Crystal  Space group  Case  Method  Remark  Result  observed
monoclinic LuSbCl₆  C2, No. 5  -  HSE06+BSE  doubtful  binding energy E_b of the lowest-energy direct exciton 1.064 eV; lowest bright exciton energy 3.451 eV; BSE refractive index at 589 nm 2.138  -
tetragonal germanium oxide (GeO₂)  I4/m, No. 87  -  PET-OMat-S (machine-learned potential)  -  lattice thermal conductivity (κ_xx + κ_yy + κ_zz)/3 at room temperature 18.86 W/(m K); basal-plane (⊥ c) lattice thermal conductivity at room temperature 12.84 W/(m K); c-axis phonon thermal conductivity κ_ph at room temperature 30.91 W/(m K); average lattice thermal conductivity of the isotopically pure crystal at room temperature 19.34 W/(m K)  GeO2 (P42/mnm): thermal conductivity = 52.9 W/(m K) (film, 1100 nm, along c, 300 K, time-domain thermoreflectance)
rhombohedral Mg₃Al₂O₆  R3m, No. 160  -  r2SCAN+D3(BJ)-ATM  doubtful: it includes the strain energy of another functional's geometry  formation energy -3.0 eV atom⁻¹  -
monoclinic Na₃EuBi₂S₆  C2/m, No. 12  -  r2SCAN meta-GGA  -  DOS within ~0.4 eV of E_F 0.395 states/eV per atom; spin polarization P close to the Fermi level 48.02 %; maximum local spin moment 6.388 Bohr magnetons  -
monoclinic AlB₅P₅As  Pm, No. 6  -  HSE06 hybrid DFT  -  calculated energy gap 0.5 eV  -
tetragonal Sr₂YLaIr  P4/mmm, No. 123  -  PET-MAD-S 1.6 (machine-learned potential)  -  compression modulus 34 GPa  -
B2 nickel monoaluminide  -  -  WC  -  DOS within ~0.2 eV of E_F 0.415 states/eV per atom; average Fermi velocity 6.993 10⁵ m/s  -
monoclinic Cs₄HCl₂Br  P2/m, No. 10  -  DFT (PBEsol)  -  compression modulus 13 GPa  -
CoNi2Ge3  P4/mmm  -  HSE06 hybrid DFT  -  total magnetic moment per atom 0.2 μ_B/atom  -
tetragonal Ag₂ZnPbTe₄  I-42m, No. 121  at 4 GPa  HISS  -  atomic volume 30 Å^3/atom  -
orthorhombic Ti₂NbMoSi₄  Pmm2, No. 25  -  PET-OMat-S (machine-learned potential)  -  formation energy -0.4 eV atom⁻¹  -
rhombohedral LuCoH₆  R-3m, No. 166  on the lattice of LaCoH6  HSE06+BSE  doubtful  binding energy E_b of the lowest-energy direct exciton 0.634 eV  -